DFT results

Q: What does PBEsol give for ordered Ge0.25Si0.75 in R3m, rhombohedral?
A: The stiffness matrix element C13 is 39.43 GPa, the stiffness matrix element C33 is 182.9 GPa, the stiffness matrix element C44 is 53.76 GPa, the isotropic Poisson ratio (VRH) is 0.223, the H_V (empirical estimate) is 8.987 GPa and the speed of sound (longitudinal, polycrystalline) is 7.268 km s⁻¹.

Task: estimate the TPSS result for magnesite (MgCO3) in R-3c (-0.8% biaxial strain in the (10-10) plane).
Answer: calculated minimum direct energy gap 5.838 eV

Task: estimate the PBEsol result for Ta3NbC4 in Pm-3m.
Answer: calculated energy band gap 0.00 eV

Q: What does LDA give for O3-CoNaO2 in R-3m, rhombohedral (biaxial ε_∥ = +0.5%, (0001) plane)?
A: The energy relative to the unstrained structure is 0.563 meV per atom and the mean in-plane stress σ_∥ (positive = tensile) is 2.017 GPa.

Q: What does rev-vdW-DF2 give for lime (CaO) (uniaxial [111] strain of +0.8%)?
A: The direction-averaged hole mass m_h (harmonic mean) is 0.834 m₀, the energy relative to the unstrained structure is 0.532 meV per atom and the uniaxial stress (+ tensile, − compressive) is 1.527 GPa.

As measured, Be (P63/mmc) at ambient pressure has a volume of 8.11 Å³/atom (diffraction).
Q: What does r2SCAN give for Be in P63/mmc, hexagonal (2.5 GPa)?
A: The atomic volume is 7.7 Å³ per atom.

When unstrained NbB2 (AlB2-type hexagonal, P6/mmm) is measured, a = 3.112, c = 3.265 Å (powder XRD). When unstrained NbB2 (hexagonal, P6/mmm) is measured, the density is 6.97 g/cm³.
Q: What does PBEsol give for AlB2-type NbB2 in P6/mmm, hexagonal (uniaxial [11-20] strain of -1%)?
A: The cell length c is 3.301 Å, the volumetric mass density is 7.005 g/cm^3, the mean nearest-neighbour distance is 1.991 Å, the minimum first-shell distance around Nb is 2.423 Å, the d_max from Nb to its first coordination shell is 2.434 Å and the mean lateral strain ε_lat is 0.238 %.

Task: estimate the PBEsol result for B2 CuSc.
Answer: ρ(300 K) 21.6 μΩ-cm

Q: What does PBEsol give for zinc-blende BeS in F-43m?
A: The stiffness matrix element C44 is 82.58 GPa, the isotropic Poisson ratio (VRH) is 0.222, the speed of sound (longitudinal, polycrystalline) is 8.761 km s⁻¹, the polycrystalline transverse sound velocity is 5.238 km s⁻¹ and the Debye temperature Θ_D from the average sound velocity is 712.9 K.

As measured, AlLiO2 (P41212) has a volume of 10.43 Å³/atom (345 K, diffraction).
Q: What does PBE give for α-AlLiO2?
A: The atomic volume is 8.3 Å³ per atom.

Experimentally, SiC (F-43m) has an electron mass of 0.32 m_e (3C, conductivity).
Q: What does PW91 give for 3C-SiC?
A: The electron band mass is 0.29 m₀.

Task: estimate the LDA result for Al in Fm-3m, cubic (biaxial ε_∥ = -0.8%, (111) plane).
Answer: ρλ perpendicular to the c-axis 5.042 10⁻¹⁶ Ω m², ρ_0 × λ (∥ c) 4.819 10⁻¹⁶ Ω m², energy relative to the unstrained structure 0.798 meV per atom and mean in-plane stress σ_∥ (positive = tensile) -1.362 GPa

Q: What does r2SCAN give for B2NAs in P-4m2 (at 6 GPa)?
A: The lattice parameter a is 2.962 Å, the cell length c is 4.245 Å, the volumetric mass density is 4.929 g/cm^3, the mean nearest-neighbour distance is 1.766 Å, the minimum first-shell distance around N is 1.701 Å and the d_max from N to its first coordination shell is 1.701 Å.

Q: What does PBEsol give for C15 V2Ta in Fd-3m, cubic (remark: without LO-TO splitting)?
A: The highest Γ-point phonon frequency is 374 cm^-1.

Q: What does PBEsol give for NbVC in I-4m2, tetragonal?
A: The formation energy from the elements is -0.36 eV per atom.

In experiments on unstrained InP (cubic (-43m), F-43m), the band gap is 1.35 eV.
Q: What does PBE0@PBE give for zinc-blende InP in F-43m, cubic (biaxial ε_∥ = -1%, (110) plane)?
A: The calculated minimum direct energy gap is 2.007 eV.

Q: What does HSE06@PBE give for K3As in P63/mmc, hexagonal?
A: The calculated energy band gap is 0.76 eV.

Q: What does r2SCAN give for WTiTaC3 in I4mm, tetragonal?
A: The density of electronic states g(E) within roughly 0.2 eV on either side of the Fermi level is 0.295 states/eV per atom.

Q: What does PET-OMAD-S (machine-learned potential) give for fluorite-type HgF2 (remark: without LO-TO splitting)?
A: The highest Γ-point phonon frequency is 230 cm^-1.

Experimentally, ZnS (cubic, F-43m) has a thermal conductivity of 0.27 W/(cm K) (300 K).
Q: What does PBEsol give for wurtzite ZnS (remark: doubtful)?
A: The lattice thermal conductivity κ_L along c at 300 K is 42.48 W/mK.

Task: estimate the PET-MAD-S 1.6 (machine-learned potential) result for AlB2N2P in I-4m2, tetragonal (biaxial ε_∥ = +1.2%, (001) plane).
Answer: energy relative to the unstrained structure 3.085 meV per atom and mean in-plane stress σ_∥ (positive = tensile) 4.322 GPa

Q: What does r2SCAN give for TiNi2Pt in Fm-3m?
A: The formation energy from the elements is -0.47 eV per atom.

In experiments on Si0.5Ge0.5 (alloy, amorphous), the optical gap is 1.43 eV (film, hydrogenated a-Si,Ge:H, about 50 at.% Ge, magnetron sputtered, Tauc plot).
Task: estimate the HSE06 result for ordered Si0.5Ge0.5 in P-3m1, trigonal (biaxial ε_∥ = +2%, (0001) plane).
Answer: calculated energy band gap 0.40 eV

As measured, unstrained HfN (Fm-3m) has a volume of 11.53 Å³/atom (diffraction).
Q: What does optB86b-vdW give for B1 HfN (uniaxial [001] strain of +2%)?
A: The atomic volume is 11.7 Å³ per atom.

Task: estimate the LDA (VWN) result for Al2GaP2As in P3m1, trigonal.
Answer: calculated energy band gap 1.28 eV

Q: What does PET-OMat-S (machine-learned potential) give for Ti2CSn MAX phase in P63/mmc?
A: The atomic volume is 15.1 Å³ per atom.

Q: What does PBEsol give for InGaP2 in P4/mmm?
A: The volumetric mass density is 5.502 g/cm^3, the mean nearest-neighbour distance is 2.647 Å, the lattice parameter a is 3.749 Å, the cell length c is 5.294 Å and the ⟨d⟩ from the P site to its 6 NNs is 2.649 Å.

Task: estimate the PET-OMAD-S (machine-learned potential) result for Cu3Au-type AuAg3.
Answer: atomic volume 16.6 Å³ per atom

Task: estimate the r2SCAN result for AgBaTeF in P4/nmm, tetragonal.
Answer: electron band mass 0.31 m₀

Q: What does PBEsol give for Mg2LiP2 in I4/mmm, tetragonal (remark: without LO-TO splitting)?
A: The highest Γ-point phonon frequency is 345 cm^-1.

Task: estimate the PBEsol result for GaBP2 in P3m1, trigonal (ε_biax = +2% in the (0001) plane, all other strains zero).
Answer: mean nearest-neighbour distance 2.094 Å, minimum first-shell distance around Ga 2.270 Å and d_max from Ga to its first coordination shell 2.349 Å

Q: What does MS2 give for LaScO3 in P-6m2?
A: The electron band mass is 0.54 m₀.